Computed values

SnGe in P63/mmc by DFT-PBEsol (remark: doubtful: it relaxed to a cell whose proportions differ from the given one's by over 8%) -> volume per atom 23.4 Å³/atom
Sr2TiSnO6 in P4/mmm, at p = 2 GPa by PET-MAD-S 1.6 (machine-learned potential) -> volume per atom 12.5 Å³/atom
CdZnW2O8 in P2, +3% biaxial strain parallel to (100) by PET-OMat-S (machine-learned potential) -> volume per atom 12.8 Å³/atom
In2S3 in R-3m by PBE+D3(BJ) -> volume per atom 22.1 Å³/atom [measured: In2S3 (R-3c): volume 21.83 Å³/atom (diffraction)]
corundum-type Ga2O3, -1% biaxial strain parallel to (0001) by PET-OMAD-S (machine-learned potential) -> volume per atom 9.6 Å³/atom [measured: unstrained Ga2O3 (C2/m): volume 10.44 Å³/atom (273 K, diffraction)]
Co2NiCu in I4/mmm by MACE-MPA-0 (machine-learned potential) -> volume per atom 11.2 Å³/atom
TaSi2C3 in P3m1, +1% biaxial strain in the (0001) plane by PET-OMat-S (machine-learned potential) -> volume per atom 11.9 Å³/atom
antiperovskite CdCNi3 in Pm-3m by DFT-PBE -> volume per atom 11.5 Å³/atom
Al3NPAs in P3m1, -1% biaxial strain in the (0001) plane by DFT-PBE -> volume per atom 17.7 Å³/atom
InSb3Se2Te4 in Pm by PBE+D3(BJ) -> volume per atom 29.4 Å³/atom
PbHgS2 in P3m1 by MACE-MPA-0 (machine-learned potential) -> volume per atom 31.7 Å³/atom
Sc3InGa2N6 in P3m1, -2.4% biaxial strain parallel to (0001) by DFT-PBEsol -> volume per atom 10.4 Å³/atom
As2O5 in Fdd2 by PBE+D3 -> volume per atom 15.2 Å³/atom [measured: As2O5 (P212121): volume 12.07 Å³/atom (diffraction)]
Ge2Sn in Imm2 by CHGNet 0.3.0 (machine-learned potential) (remark: doubtful: it relaxed to a cell whose proportions differ from the given one's by over 8%) -> volume per atom 27.7 Å³/atom
MgAuF3 in Pm-3m by WC -> volume per atom 12.2 Å³/atom
YCu4Al8 in I4/mmm, +3% biaxial strain parallel to (001) by PET-OMAD-S (machine-learned potential) -> volume per atom 15.5 Å³/atom
SrHfPt2 in Amm2 by vdW-DF-C09 -> volume per atom 21.0 Å³/atom
Ge2C3 in R3m by DFT (LDA) -> volume per atom 10.8 Å³/atom
Ge2SnSiO8 in P1, -0.75% biaxial strain parallel to (001) by DFT-PBEsol -> volume per atom 16.9 Å³/atom
In2TeSe in Cm, ordered, space group Cm, 56% unlike pairs by PBE+D3(BJ) -> volume per atom 32.3 Å³/atom
Mg2Hg3STe4 in Cm by DFT-PBE -> volume per atom 33.3 Å³/atom
Zn3Ga in Immm, -1% biaxial strain parallel to (001) by MACE-MPA-0 (machine-learned potential) -> volume per atom 16.2 Å³/atom
NaCuSe in P4/nmm by DFT-PBEsol -> volume per atom 18.4 Å³/atom [measured: volume 19.11 Å³/atom (diffraction)]
CaCu5-type SrCu5 in P6/mmm, -3% biaxial strain parallel to (0001) by DFT (LDA) -> volume per atom 14.4 Å³/atom [measured: unstrained SrCu5 (P6/mmm): volume 16.21 Å³/atom (diffraction)]